crystal	space group	method	shear modulus μ [GPa]	Young's modulus E [GPa]	measured
TiTa3Os4Ir4Zn3Al	P-43m, No. 215	DFT-r2SCAN	138	354	-
Co16Al14SiB	Cmmm, No. 65	DFT-r2SCAN	121	300	-
LaTh2SbTe2	P-3m1, No. 164	r²SCAN+rVV10	25	67	-
ScTiC2	R-3m	DFT-r2SCAN	122	307	-
chalcopyrite cadmium germanium arsenide	-	r²SCAN+rVV10	31	80	shear modulus 29.5 GPa, Young's modulus 74 GPa
Be2GeSiN4	Pmc2_1, No. 26	DFT-r2SCAN	173	413	-
Mg3ZnO4	Pm-3m	r²SCAN+rVV10	121	296	-
KSc2Hf3B8O2	P-3m1, No. 164	DFT-r2SCAN	120	296	-
Ti5Si4	Pnma	DFT-r2SCAN	102	249	Ti5Si4 (P41212): Young's modulus 241 GPa (polycrystal, nanoindentation at 50 mN)
Nb3I7	Cmce	r²SCAN+rVV10	12	29	-
RbSm3Hf4Sb2Te2O24	P-3, No. 147	DFT-r2SCAN	45	115	-
MgZnAs2	Pca2_1, No. 29	DFT-r2SCAN	32	81	-